Task: estimate the GGA-PBE result for ordered Zr0.5Ti0.5O2 (space group No. 119).
Answer: formation enthalpy -3.20 eV per atom
Experimentally, ZrTiO4 (Pbcn) has a formation enthalpy of -2024.1 kJ/mol (298 K).

Task: estimate the GGA-PBEsol result for a neutral Ni-on-Sb antisite in YNiSb (space group F-43m) (24-atom cell, from the pure elements) (remark: doubtful).
Answer: defect formation enthalpy ΔHf 3.89 eV

Task: estimate the LDA result for an I atom occupying a S lattice site (I_{S}) in ordered AlSe0.5S0.5 (space group No. 187) (on 1 of 18 sublattice sites) (remark: doubtful).
Answer: M_tot per cell 0.025 Bohr magnetons and maximum site-projected spin moment 0.000 Bohr magnetons

Task: estimate the vdW-DF-C09 result for Ru2Ir2CuAl3 intermetallic (space group No. 119).
Answer: density of states N(E) averaged over approximately EF ± 0.4 eV 0.726 states/eV per atom

Q: What does r²SCAN give for a (110) film of NiAl (about 12 Å thick, with Pt for the outermost Al)?
A: The calculated band gap is 0.00 eV.

Task: estimate the SCAN result for an As atom occupying a Te lattice site (As_{Te}) (next to 1 Cd and 3 Zn) in CdZn2Te3 (cadmium zinc telluride) (space group No. 156) (doped with 8.33% arsenic).
Answer: calculated electronic gap between occupied and empty levels 0.000 eV

Q: What does SCAN give for ordered Ge0.25Si0.75 (space group No. 31)?
A: The calculated lowest direct bandgap is 0.637 eV.

Q: What does GGA-PBE give for the (11-20) face of Nb3CN2 (space group No. 187) (thickness t = 7.5 Å)?
A: The mean NN distance is 2.140 angstrom, the separation of the film's two opposite outermost atomic planes is 5.804 angstrom and the shortest interatomic contact is 2.031 angstrom.

Task: estimate the GGA-PBE result for the (10-10) face of w-InN (thickness t = 15.5 Å).
Answer: electron affinity 4.98 eV
When InN (P63mc) is measured, the electron affinity is 5.8 eV (approximate value).

Q: What does RPBE give for AlHfN2F (space group No. 187)?
A: The calculated widest band gap in the vicinity of the Fermi level is 1.934 eV and the calculated electronic gap between occupied and empty levels is 1.934 eV.

Task: estimate the r²SCAN result for ordered In0.75Ga0.25P0.25Sb0.75 (space group No. 38).
Answer: a 4.435 angstrom, unit cell dimension b 8.903 angstrom, c-axis length 12.61 angstrom, crystallographic density Dx 5.406 g/cm^3, mean NN distance 2.618 angstrom and average distance between Ga and its 4 nearest neighbours 2.651 angstrom

Task: estimate the GGA-PBEsol result for a neutral vacancy on the Se sublattice (V_{Se}) in ordered CdSe0.5Te0.5 (space group No. 115) (32-site supercell).
Answer: average outward relaxation of the first-neighbor shell around the defect -0.282 angstrom and maximum atomic displacement in the host lattice 0.784 angstrom

Task: estimate the r²SCAN result for a Cd atom occupying a Mn lattice site (Cd_{Mn}) (site 1 of 2) in tetragonal spinel Mn3O4 (on 1 of 12 sublattice sites) (remark: not the ground state; doubtful: it includes the strain energy of another functional's geometry).
Answer: energy of substitution 1.53 eV

Q: What does GGA-PBEsol give for a neutral vacancy on the O sublattice (V_{O}) (site 2 of 6) in ordered Hf0.75Zr0.25O2 (space group No. 38) (24-site supercell)?
A: The maximum atomic displacement in the host lattice is 0.073 angstrom.

Task: estimate the GGA-PBE result for the (11-20) surface of Sn2SeTe (space group R-3m) (4.3 Å film).
Answer: calculated lowest direct bandgap 1.154 eV

Task: estimate the GGA-PBE result for Sr6SnPbO2 (strontium tin lead oxide) (space group No. 225).
Answer: formation enthalpy -1.49 eV per atom

Task: estimate the LDA result for a sheet of TiSn4S10 (space group C2/m) (2 layers).
Answer: IP 6.61 eV

Q: What does GGA-PBEsol give for a N atom occupying an O lattice site (N_{O}) (next to 2 Ta) in K2TaSbO6 (space group No. 123) (doped with 16.7% nitrogen)?
A: The M_tot per cell is 1 Bohr magnetons and the maximum site-projected spin moment is 0.598 Bohr magnetons.

Task: estimate the PET-OMat-S (machine-learned potential) result for the (100) face of Ga2AlPAs2 (space group No. 119) (thickness t = 7.9 Å).
Answer: γ_surf 0.65 J m⁻²

Task: estimate the non-SCC DFTB (tight binding) result for alpha-quartz SiO2 (space group No. 154).
Answer: mean atomic volume 12.3 Å3/atom
As measured, it has a volume of 13.03 Å³/atom (diffraction).

Task: estimate the GGA-PBE result for the (010) face of InSn intermetallic (space group No. 12) (thickness t = 5.7 Å) (remark: doubtful: the average over energy may be far from the value at the Fermi level itself, and can even change the other way).
Answer: density of states N(E) averaged over approximately EF ± 0.2 eV 0.434 states/eV per atom

Task: estimate the GGA-PBEsol result for Bi substituting for S in Cd3S2Se (space group P-3m1) (5.56% Bi).
Answer: density of states N(E) averaged over approximately EF ± 0.4 eV 0.175 states/eV per atom

Q: What does LDA give for a neutral vacancy on the Zn sublattice (V_{Zn}) in Mg2ZnO3 (magnesium zinc oxide) (space group No. 164) (+3% equibiaxial strain in (0001) ∥ cubic {111}, supercell size: 24 atoms)?
A: The M_tot per cell is 1.994 Bohr magnetons and the maximum site-projected spin moment is 0.191 Bohr magnetons.

Task: estimate the LDA result for Ga2AsBi (space group No. 160).
Answer: mean atomic volume 26.2 Å3/atom